Simulation summary

[DFT-LDA] orthorhombic As1 Ga1 In2 P2 (space group Imm2): V/N = 24 Å³/atom
[SOGGA11] orthorhombic Hf3 S2 Se1 (space group Cmcm): V/N = 18 Å³/atom
[HSE03] tetragonal Ga3 Ge1 Ti4 Y4 (space group I4mm) (remark: doubtful): V/N = 22 Å³/atom
[r2SCAN meta-GGA] LuSc2Co3C6 (space group C2): V/N = 11 Å³/atom
[optPBE-vdW] rhombohedral Bi2 Ge1 Te4 (space group R3̄m), -1.5% uniaxial strain along [0001]: V/N = 34 Å³/atom [measured: unstrained Bi2 Ge1 Te4 (R-3m): volume 29.61 Å³/atom (diffraction)]
[SevenNet-0 (machine-learned potential)] monoclinic Cu2 O3 Pb1 (space group P2/m): V/N = 14 Å³/atom
[r2SCAN+D3(BJ)] rhombohedral Al2 Bi1 K1 O6 (space group R3), at 8 GPa: V/N = 10 Å³/atom
[HSE06 hybrid DFT] Sc4Zr (space group I4/m): V/N = 25 Å³/atom
[rVV10] triclinic Br2 Cl1 Cr1 (space group P1): V/N = 25 Å³/atom
[DFT (PBEsol)] Hf4O (space group Pm-3m): V/N = 18 Å³/atom
[rev-vdW-DF2] IrO2 (space group P42/mnm): V/N = 11 Å³/atom [measured: volume 10.68 Å³/atom (diffraction)]
[vdW-DF3-opt2] monoclinic Ba1 Ca1 Ni1 (space group P2₁/m): V/N = 33 Å³/atom
[SCAN+rVV10] trigonal Nb2 Os1 (space group P3̄m1): V/N = 16 Å³/atom
[DFT (PBEsol)] tetragonal V1 W3 (space group P4/mmm): V/N = 15 Å³/atom
[PET-MAD-S 1.6 (machine-learned potential)] CaSn2Ge2 (space group C2/m) (remark: doubtful: it relaxed to a cell whose proportions differ from the given one's by over 8%): V/N = 26 Å³/atom
[r2SCAN+SOC] tetragonal Ga1 Hf1 Ti1 Zn1 (space group I4̄m2): V/N = 17 Å³/atom
[HSEsol] tetragonal Nb1 Pd2 Ti3 (space group P4/mmm): V/N = 16 Å³/atom
[r2SCAN+rVV10] monoclinic I2 Na1 O6 Rb1 (space group Pm): V/N = 17 Å³/atom
[DFT-LDA] NaCl-type SrO: V/N = 16 Å³/atom [measured: volume 17.01 Å³/atom (diffraction)]
[DFT (PBEsol)] orthorhombic Al1 As2 Ga3 Sb2 (space group Pmm2): V/N = 26 Å³/atom
[PET-OMAD-S (machine-learned potential)] SnPb3Ge2Si2 (space group C2): V/N = 29 Å³/atom
[r2SCAN meta-GGA] hexagonal Ge1 Ru1 Ti1 (space group P6̄m2): V/N = 15 Å³/atom
[HSE06 hybrid DFT] hexagonal B6 Mg1 Ti2 (space group P6/mmm): V/N = 9 Å³/atom
[DFT (PBEsol)] Cd4SnSe5 (space group I4/mmm), +2% uniaxial strain along [110]: V/N = 23 Å³/atom
[PET-OMAD-S (machine-learned potential)] rhombohedral As2 Ga5 P2 Sb1 (space group R3m), +1% biaxial strain in the (10-10) plane: V/N = 23 Å³/atom
[r2SCAN meta-GGA] rhombohedral Al1 Cu1 Ga3 In1 O8 (space group R3m): V/N = 11 Å³/atom
[DFT-LDA] TaNbCN (space group Imm2): V/N = 11 Å³/atom
[PET-OMat-S+D3(BJ) (machine-learned potential)] ZnSiN2 (space group R-3m): V/N = 9 Å³/atom
[MS-PBEl] tetragonal Pd1 Ru1 Ti4 (space group P4/mmm), -2% biaxial strain in the (001) plane: V/N = 15 Å³/atom
[HSE06 hybrid DFT] orthorhombic B2 Nb1 V1 (space group Amm2): V/N = 10 Å³/atom
[DFT (PBEsol)] RbSr2O6At (space group R-3): V/N = 18 Å³/atom
[HSE06 hybrid DFT] monoclinic Ni1 V4 (space group C2/m), -3% biaxial strain in the (001) plane: V/N = 12 Å³/atom